Calculated properties

DFT (r2SCAN) run on TiCuZnAl [F-43m] finished: volume = 14.0 Å³ per atom
DFT (LDA) run on ZnMoO4 [P2/c] finished: volume = 10.5 Å³ per atom; vs measured: ZnMoO4 (P-1): volume 14.27 Å³/atom (diffraction)
r2SCAN+SOC run on rhombohedral Mo2N (dimolybdenum nitride) [R-3m], under an applied pressure of 8 GPa finished: volume = 11.7 Å³ per atom; vs measured: Mo2N (I41/amd) at ambient pressure: volume 11.76 Å³/atom (diffraction)
OFR2 run on Mg2AuAg [Fm-3m], started as I4/mmm finished: volume = 17.2 Å³ per atom
PET-OMat-S (machine-learned potential) run on ScGa2Al2N5 [R3m], -0.5% biaxial strain in the (0001) plane finished: volume = 11.8 Å³ per atom
DFT-PBEsol run on ScGaN2 [P3m1], -3% uniaxial strain along [1-100] finished: volume = 12.6 Å³ per atom
SCAN+rVV10 run on C40 tantalum disilicide [P6422] finished: volume = 14.2 Å³ per atom; vs measured: volume 14.47 Å³/atom (diffraction)
r2SCAN+rVV10 run on monoclinic Sn3STe2 [Cm] finished: volume = 29.5 Å³ per atom
DFT (r2SCAN) run on rhombohedral Ba2SrMn2O8 [R-3m] finished: volume = 15.1 Å³ per atom
DFT (r2SCAN) run on monoclinic ScPO4 (scandium phosphate) [P2/c] finished: volume = 9.3 Å³ per atom; vs measured: ScPO4 (I41/amd): volume 10.43 Å³/atom (diffraction)
DFT (LDA) run on B4PNSb2 [R3m] finished: volume = 13.2 Å³ per atom
DFT-PBEsol run on tetragonal CaRh2GaGe [I4mm] finished: volume = 17.7 Å³ per atom
vdW-DF-C09 run on tetragonal LaLiOSe [P4/nmm] finished: volume = 18.6 Å³ per atom
hybrid DFT (HSE06) run on hexagonal AgCl (silver chloride) [P63mc] finished: volume = 27.7 Å³ per atom; vs measured: AgCl (Fm-3m): volume 21.33 Å³/atom (diffraction)
mBEEF run on monoclinic Rb4H2ClBr [P2/m], under an applied pressure of 6 GPa finished: volume = 26.4 Å³ per atom
hybrid DFT (HSE06) run on orthorhombic ordered CsBr0.75I0.25 [Cmmm] finished: volume = 52.2 Å³ per atom